We ran r2SCAN meta-GGA on SnMg2GeO6 (space group R3) and found that its calculated band-gap energy is 3.4 eV.
When Ga4TeSe3 (space group P3m1) (+2.4% uniaxial strain along [11-20]) is calculated with r2SCAN+rVV10, the strain-induced change in total energy is 3.741 meV per atom and the applied uniaxial stress (σ > 0 for tension) is 1.957 GPa.
When unstrained PbZrO3 (Amm2) is measured, the volume is 14.36 Å³/atom (diffraction). When PbZrO3 (space group Amm2) (-1.6% biaxial strain in the (001) plane) is calculated with LAK, the volume is 15 Å³/atom.
We ran LDA (VWN) on lithium nickel silver oxide (Li3Ni3AgO8) (space group R-3m) and found that its N(E) within ~0.4 eV of EF is 0.537 states/eV per atom, its spin polarization around the Fermi energy is 41.88 % and its maximum site-projected spin moment is 0.563 Bohr magnetons.